First-principles data

Crystal  Symmetry  Case  lab value  Theory  Remark  Result
Ca₂HfVO₆  P4/mmm, no. 123  -  -  DFT (PBE)  doubtful  maximum site-projected spin moment 0.652 μB
CaCoV₃O₁₀  P1̄, no. 2  -  -  PBE+U  -  maximum site-projected spin moment 2.970 μB
TiVO₄  P2₁/m, no. 11  -3% equibiaxial strain in (100)  -  PBE+U  -  maximum site-projected spin moment 1.004 μB
GdScO3  Pnma  -1.5% biaxial strain in the (001) plane, other dimensions held  -  DFT (PBE)  -  maximum site-projected spin moment 6.774 μB; strain energy 7.506 meV atom⁻¹; average of the two in-plane principal stresses (tension taken as positive) -5.965 GPa
Ba₂SrV₂O₈  R3m, no. 160  -  -  PBE+U  -  maximum site-projected spin moment 0.000 μB
BaPbFeBiO₆  F4̄3m, no. 216  -  -  DFT (PBEsol)  -  maximum site-projected spin moment 2.463 μB
Li₂MgCr₃O₈  R3̄m, no. 166  -  -  PBE+U  -  maximum site-projected spin moment 2.160 μB
Ba₂RuMnO₆  C2/m, no. 12  -  -  r2SCAN meta-GGA  -  maximum site-projected spin moment 4.140 μB
Cr₅Mn₅Ni₂O₁₆  Cm, no. 8  -  -  PBE+U  -  maximum site-projected spin moment 4.550 μB
cesium chromium tribromide (CsCrBr₃)  C2/m, no. 12  -  -  DFT (PBE)  -  maximum site-projected spin moment 3.487 μB
Tl₂MnO₂F  C2/m, no. 12  -  -  r2SCAN meta-GGA  -  maximum site-projected spin moment 4.420 μB
iron monosilicide (FeSi)  P6/mmm, no. 191  -  -  HSE06 hybrid DFT  -  maximum site-projected spin moment 2.436 μB
Cu2CoNiO4  C2/c  -  -  PBE+U  -  maximum site-projected spin moment 2.610 μB
Fe₆WO₁₂  P1, no. 1  -  -  PBE+U  -  maximum site-projected spin moment 4.290 μB
G-phase Zr₆Co₁₆Si₇  -  -  -  DFT (PBE)  -  maximum site-projected spin moment 0.000 μB
GdSO₄Cl  P2₁/c, no. 14  -  -  PBE+U  -  maximum site-projected spin moment 6.840 μB
RbKCr₂F₈  Pmmn, no. 59  -  -  r2SCAN meta-GGA  -  maximum site-projected spin moment 2.850 μB
Mn3B2TiO8  Pmc21  -  -  r2SCAN meta-GGA  -  maximum site-projected spin moment 4.560 μB
LaTeVO₆  Cc, no. 9  -  -  PBE+U  -  maximum site-projected spin moment 1.860 μB
BaFe₂P₂O₈  P1̄, no. 2  -  BaFe2P2O8 (R-3): ordered moment = 5 μB (for Fe, powder neutron diffraction)  LDA+U  -  maximum site-projected spin moment 3.650 μB
MoReTe₄  P3̄m1, no. 164  -  -  rev-vdW-DF2  -  maximum site-projected spin moment 0.374 μB
VIn₃O₆  R3, no. 146  -  -  DFT (PBEsol)  doubtful  maximum site-projected spin moment 1.386 μB
Pb2TiMnO6  Fm-3m  -  -  DFT (PBEsol)  not the ground state  maximum site-projected spin moment 2.307 μB
CaFeAlO₄  Ccc2, no. 37  -  -  PBE+U  -  maximum site-projected spin moment 4.220 μB